Computed values

Measurements on Ni2VGa (Fm-3m) find a volume of 12.23 Å³/atom (diffraction). With DFT-PBE, we obtain for Ni2VGa in #225 an atomic volume of 12.2 Å^3/atom.

Measurements on CaAl4O7 (C2/c) find a = 12.894, b = 8.89, c = 5.449 Å (powder, X-ray diffraction, on the paper's own axes). With revTPSS, we obtain for CaAl4O7 in C2/c a unit cell dimension a of 12.950 Å, a lattice constant b of 8.935 Å, a unit cell dimension c of 5.461 Å and a β angle of 107.20 °.